Calculated properties

r2SCAN predicts that an atomically thin sheet of AgSbGa2S5 has a lattice constant a of 3.807 Å, a mean distance to the nearest neighbour of 2.388 Å, a height between the outermost atoms of 12.66 Å, a shortest distance from Sb to its first shell of neighbours of 2.700 Å and a longest distance from Sb to its first shell of neighbours of 2.816 Å.
r2SCAN gives CoGe2 (space group No. 136) (+1% equibiaxial strain in (001)) a lattice constant a of 5.695 Å, a lattice constant c of 3.084 Å, a density of 6.781 g/cm³, a mean distance to the nearest neighbour of 2.296 Å, a shortest distance from Ge to its first shell of neighbours of 2.296 Å and a longest distance from Ge to its first shell of neighbours of 2.318 Å. In experiments on unstrained CoGe2 (face-centered orthorhombic), the density is 7.5 g/cm³.
HSE06 gives Hg2Cd4S3Se3 (space group No. 156) (at a pressure of 2 GPa) a lattice constant a of 4.217 Å, a lattice constant c of 20.65 Å, a density of 6.180 g/cm³, a mean distance to the nearest neighbour of 2.560 Å, a shortest distance from Se to its first shell of neighbours of 2.607 Å and a longest distance from Se to its first shell of neighbours of 2.645 Å.
r2SCAN gives zinc-blende Si0.5Sn0.5 (+1.5% equibiaxial strain in (111)) a lattice constant a of 6.063 Å, a density of 4.376 g/cm³, a mean distance to the nearest neighbour of 2.608 Å, a shortest distance from Si to its first shell of neighbours of 2.608 Å, a longest distance from Si to its first shell of neighbours of 2.631 Å and a strain normal to the (111) plane of -0.625 %.
r2SCAN gives Ta2N (space group No. 162) (+0.75% equibiaxial strain in (0001)) a lattice constant a of 5.330 Å, a lattice constant c of 4.903 Å, a density of 15.53 g/cm³, a mean distance to the nearest neighbour of 2.152 Å, a shortest distance from N to its first shell of neighbours of 2.148 Å and a longest distance from N to its first shell of neighbours of 2.168 Å. Experiment gives unstrained Ta2N (P63/mmc) a density of 15.6 g/cm³ (300 K, bulk material). Experiment gives unstrained Ta2N (trigonal, P-31m) a = 5.255, c = 4.919 Å.
r2SCAN gives Al3Sb2As (space group No. 63) (uniaxial strain ∥ [001]: +2.4%) a lattice constant a of 12.02 Å, a lattice constant b of 6.874 Å, a lattice constant c of 6.353 Å, a density of 5.055 g/cm³, a mean distance to the nearest neighbour of 2.708 Å and a shortest distance from As to its first shell of neighbours of 2.611 Å.
r²SCAN+D3(BJ) gives Al2SnSi3O11 (space group No. 1) a lattice constant a of 5.233 Å, a lattice constant b of 5.261 Å, a lattice constant c of 9.404 Å, a density of 3.203 g/cm³ and a mean distance to the nearest neighbour of 1.663 Å.
HSE06 gives AlInB8P6Sb4 (space group No. 6) (uniaxial strain ∥ [010]: +2%) a lattice constant a of 6.129 Å, a lattice constant b of 3.625 Å, a lattice constant c of 14.91 Å, a density of 4.559 g/cm³, a mean distance to the nearest neighbour of 2.067 Å and a shortest distance from Sb to its first shell of neighbours of 2.201 Å.
PBE+U predicts that Sr2Ca2Cr3O10 (space group No. 139) has a lattice constant a of 3.885 Å and a lattice constant c of 26.89 Å.
r2SCAN predicts that high-temperature BaSiO3 has a lattice constant a of 4.587 Å, a lattice constant b of 5.617 Å, a lattice constant c of 12.48 Å, a density of 4.410 g/cm³, a mean distance to the nearest neighbour of 1.820 Å and a shortest distance from Ba to its first shell of neighbours of 2.625 Å. Experimentally, it has a = 4.58, b = 5.611, c = 12.431 Å (XRD, on the paper's own axes) and a density of 4.399 g/cm³ (orthorhombic, 298 K).
r2SCAN predicts that Mg4LaAl3 (space group No. 123) has a lattice constant a of 4.599 Å, a lattice constant c of 9.122 Å, a density of 2.729 g/cm³, a mean distance to the nearest neighbour of 2.817 Å, a shortest distance from Al to its first shell of neighbours of 2.480 Å and a longest distance from Al to its first shell of neighbours of 2.819 Å.
PBEsol predicts that MnFePd3Ni3 (space group No. 12) has a lattice constant a of 7.289 Å, a lattice constant b of 7.440 Å, a lattice constant c of 5.194 Å, a density of 10.03 g/cm³, a mean distance to the nearest neighbour of 2.597 Å and a β of the conventional cell of 134.6 °.
r²SCAN+D3(BJ) gives MgCd2ZnO4 (space group No. 25) a lattice constant a of 3.720 Å, a lattice constant b of 4.555 Å, a lattice constant c of 6.393 Å, a density of 5.802 g/cm³ and a mean distance to the nearest neighbour of 2.136 Å.
HSE06+D3 gives Xe (space group Fm-3m) (at 4 GPa) a lattice constant a of 5.561 Å, a density of 5.071 g/cm³, a mean distance to the nearest neighbour of 3.932 Å, a shortest distance from Xe to its first shell of neighbours of 3.932 Å, a longest distance from Xe to its first shell of neighbours of 3.932 Å and a change in volume of -40.59 %. In experiments on Xe (fcc, Fm-3m) at ambient pressure, a = 6.25 Å and the density is 3.78 g/cm³.
r2SCAN gives MgAg4As2 (space group No. 166) a lattice constant a of 4.580 Å, a lattice constant c of 21.32 Å, a density of 7.789 g/cm³ and a mean distance to the nearest neighbour of 2.747 Å.
r2SCAN gives CsPbI3 (space group No. 63) (+0.8% equibiaxial strain in (001)) a lattice constant a of 4.821 Å, a lattice constant b of 15.97 Å, a lattice constant c of 12.34 Å, a density of 5.040 g/cm³, a mean distance to the nearest neighbour of 3.377 Å and a shortest distance from Cs to its first shell of neighbours of 3.887 Å.
r²SCAN+D3(BJ) gives PNO2F6 (space group No. 12) (+1% equibiaxial strain in (001)) a lattice constant a of 8.648 Å, a lattice constant b of 5.586 Å, a lattice constant c of 4.759 Å, a density of 2.759 g/cm³, a mean distance to the nearest neighbour of 1.472 Å and a shortest distance from F to its first shell of neighbours of 1.611 Å.
r2SCAN gives Zr5TaSi4 (space group No. 83) (+2.4% equibiaxial strain in (001)) a lattice constant a of 7.143 Å, a lattice constant c of 3.649 Å, a density of 6.684 g/cm³, a mean distance to the nearest neighbour of 2.659 Å, a shortest distance from Si to its first shell of neighbours of 2.496 Å and a longest distance from Si to its first shell of neighbours of 2.861 Å.
r2SCAN gives Ge3Si4C3 (space group No. 160) (at a pressure of 4.5 GPa) a lattice constant a of 3.384 Å, a lattice constant c of 43.73 Å, a density of 4.208 g/cm³, a mean distance to the nearest neighbour of 1.974 Å, a shortest distance from Ge to its first shell of neighbours of 2.058 Å and a longest distance from Ge to its first shell of neighbours of 2.385 Å.
r²SCAN+D3(BJ) predicts that C3H6N8 (space group P-1) has a lattice constant a of 6.127 Å, a lattice constant b of 6.989 Å, a lattice constant c of 7.869 Å, a density of 1.808 g/cm³, a mean distance to the nearest neighbour of 1.165 Å and a shortest distance from N to its first shell of neighbours of 1.014 Å.
r2SCAN predicts that Ti3Nb3Ge2Si (space group No. 189) has a lattice constant a of 6.840 Å, a lattice constant c of 3.606 Å, a density of 6.769 g/cm³ and a mean distance to the nearest neighbour of 2.599 Å.
PBEsol gives Mo4MnGaSe8 (space group F-43m) (-1% biaxial strain in the (111) plane) a lattice constant a of 10.40 Å, a density of 6.739 g/cm³, a mean distance to the nearest neighbour of 2.365 Å, a shortest distance from Mo to its first shell of neighbours of 2.417 Å, a longest distance from Mo to its first shell of neighbours of 2.423 Å and a strain normal to the (111) plane of 1.061 %.
HSE06+D3 gives C4H12Al2B12Cl12 (space group No. 14) a lattice constant a of 8.954 Å, a lattice constant b of 10.42 Å, a lattice constant c of 14.22 Å, a density of 1.687 g/cm³, a mean distance to the nearest neighbour of 1.521 Å and a β of the conventional cell of 96.84 °. Experiment gives C4H12Al2B12Cl12 (P21/c) a = 8.907, b = 10.447, c = 14.033 Å (single crystal, 100 K, single-crystal X-ray diffraction, on the paper's own axes).
r2SCAN gives Ta2TiO6 (space group No. 12) (C2/m chemical order, 67% hetero-pairs) a lattice constant a of 9.094 Å, a lattice constant b of 6.775 Å, a lattice constant c of 7.402 Å, a density of 8.053 g/cm³, a mean distance to the nearest neighbour of 1.989 Å and a β of the conventional cell of 113.8 °.
HSE06+D3 predicts that C14H14N4O6 (space group No. 2) has a lattice constant a of 3.750 Å, a lattice constant b of 7.429 Å, a lattice constant c of 12.33 Å, a density of 1.631 g/cm³, a mean distance to the nearest neighbour of 1.134 Å and a shortest distance from O to its first shell of neighbours of 1.240 Å. As measured, C14H14N4O6 (P-1) has a = 3.671, b = 7.603, c = 12.478 Å (single crystal, 100 K, single-crystal X-ray diffraction, on the paper's own axes).
r2SCAN predicts that defect pyrochlore PbSnO3 (at a pressure of 6 GPa) has a lattice constant a of 10.48 Å, a density of 8.627 g/cm³, a mean distance to the nearest neighbour of 2.143 Å, a shortest distance from O to its first shell of neighbours of 2.038 Å, a longest distance from O to its first shell of neighbours of 2.038 Å and a change in volume of -3.906 %. When PbSnO3 (phase not stated) at ambient pressure is measured, the density is 8.1 g/cm³. When PbSnO3 (Fd-3m) at ambient pressure is measured, a = 10.719 Å (diffraction).
r2SCAN predicts that NbWCN (space group No. 156) has a lattice constant a of 3.056 Å, a lattice constant c of 10.70 Å, a density of 11.62 g/cm³ and a mean distance to the nearest neighbour of 2.172 Å.
r2SCAN gives AgCuZn4 (space group No. 12) (-1.5% equibiaxial strain in (100)) a lattice constant a of 9.136 Å, a lattice constant b of 3.358 Å, a lattice constant c of 5.702 Å, a density of 8.648 g/cm³, a mean distance to the nearest neighbour of 2.601 Å and a shortest distance from Zn to its first shell of neighbours of 2.578 Å.
r²SCAN+D3(BJ) predicts that C4H4GaI3N2 (space group P-1) has a lattice constant a of 7.197 Å, a lattice constant b of 9.366 Å, a lattice constant c of 9.436 Å, a density of 3.229 g/cm³, a mean distance to the nearest neighbour of 1.495 Å and a shortest distance from N to its first shell of neighbours of 1.331 Å. As measured, it has a = 7.149, b = 9.399, c = 9.517 Å (single crystal, 123 K, single-crystal X-ray diffraction, on the paper's own axes).
r2SCAN gives PtCuPTe2 (space group No. 36) (-1% equibiaxial strain in (100)) a lattice constant a of 4.022 Å, a lattice constant b of 17.16 Å, a lattice constant c of 6.189 Å, a density of 8.470 g/cm³, a mean distance to the nearest neighbour of 2.469 Å and a shortest distance from Te to its first shell of neighbours of 2.479 Å.
HSE06+D3 predicts that COS (space group No. 160) (at a pressure of 6 GPa) has a lattice constant a of 5.429 Å, a lattice constant c of 5.488 Å, a density of 2.136 g/cm³, a mean distance to the nearest neighbour of 1.286 Å, a shortest distance from S to its first shell of neighbours of 1.537 Å and a longest distance from S to its first shell of neighbours of 1.537 Å. Experiment gives COS (F0_2, R3m) at ambient pressure a = 6.21, c = 5.87 Å (below 135 K).
r2SCAN predicts that V4TiC5 (space group No. 166) has a lattice constant a of 2.955 Å, a lattice constant c of 36.19 Å, a density of 5.673 g/cm³, a mean distance to the nearest neighbour of 2.079 Å, a shortest distance from C to its first shell of neighbours of 2.058 Å and a longest distance from C to its first shell of neighbours of 2.130 Å.